TmAl3B4O12 (R32): theory against experiment

Lattice constant a: lab: 9.274 Å (293 K, diffraction) | calculated: PBEsol 9.288 Å
Volume: lab: 8.96 Å³/atom (293 K, diffraction) | calculated: r2SCAN+rVV10 8.84 Å³/atom; r2SCAN 8.89 Å³/atom
Lattice constant c: lab: 7.218 Å (293 K, diffraction); 7.218 Å (huntite) | calculated: PBEsol 7.211 Å